Computed values

| compound | method | calculated bandgap energy [eV] | lab value |
|---|---|---|---|
| InN (indium nitride) | hybrid DFT (HSE06) | 0.71 | band gap 0.7 eV (photoluminescence) |